DFT results

formula; method; computed smallest direct gap [eV]; observed
spinel mercury chromium selenide; r2SCAN0; 1.61; band gap 0.27 eV (4.2 K, optical absorption edge at liquid helium temperature)